Calculated properties

titanium manganese oxide (TiMnO3) [R3c, no. 161]
functional: DFT-PBEsol
largest on-site spin moment: 4.153 μ_B
experiment: ordered moment 3.9 μB (for Mn, 2 K, neutron diffraction)

manganese dioxide (MnO2) [P42nm, no. 102]
functional: mBJ
largest on-site spin moment: 2.522 μ_B
experiment: MnO2 (rutile, P42/mnm): ordered moment 2.34 μB (for Mn, neutron scattering)

CoC2N2S2 [C2/m, no. 12], ultrathin sheet, 1 monolayer
functional: rev-vdW-DF2
largest on-site spin moment: 0.775 μ_B

VTiNbTaO8 [Cm, no. 8]
functional: DFT-HSE06
largest on-site spin moment: 1.420 μ_B

CrBr3 [R-3], sheet, 1 layer
functional: r2SCAN+rVV10
largest on-site spin moment: 3.042 μ_B

intermetallic Co2Pd [P-3m1, no. 164], -1% biaxial epitaxial strain on (0001), i.e. {111} referred to the cubic parent cell
functional: PW91
largest on-site spin moment: 1.791 μ_B

lithium vanadium aluminum oxide (Li2VAlO4) [Pmmn, no. 59], (100)-oriented surface, t_film = 10.1 Å
functional: r2SCAN+D3(BJ)-ATM
largest on-site spin moment: 1.454 μ_B

hafnium zirconium titanium oxide (HfZrTi2O8) [Cm, no. 8], substitutional vanadium on the Ti site (site 1 of 2), substitution level 1/6
functional: DFT-r2SCAN
remark: doubtful
largest on-site spin moment: 0.758 μ_B

hafnium vanadium oxide (HfVO4) [Pc, no. 7]
functional: HSEsol
largest on-site spin moment: 0.996 μ_B

La2Co2O3Se2 [I4/mmm], (100) surface, 6.0 Å film
functional: HSEsol
remark: not the ground state
largest on-site spin moment: 2.320 μ_B

manganese thiogallate (MnGa2S4) [I-4, no. 82]
functional: DFT-PBEsol
largest on-site spin moment: 4.477 μ_B

manganese pyrovanadate (Mn2V2O7) [C2/m, no. 12], (010)-oriented surface, t_film = 12.8 Å
functional: DFT-PBE
largest on-site spin moment: 4.563 μ_B

nickel gallium silicide (Ni6GaSi) [P4/mmm, no. 123]
functional: DFT-r2SCAN
largest on-site spin moment: 0.260 μ_B

Na2ReI3Br3, sheet
functional: DFT-r2SCAN
largest on-site spin moment: 2.518 μ_B

alpha-titanium trichloride [R-3, no. 148]
functional: r2SCAN+D3(BJ)
largest on-site spin moment: 0.866 μ_B

lithium manganese(III) oxide (LiMnO2) [P2/c, no. 13]
functional: DFT-PBEsol
largest on-site spin moment: 3.378 μ_B
experiment: LiMnO2 (Pmmn): ordered moment 3.69 μB (for Mn, 11 K, neutron powder diffraction)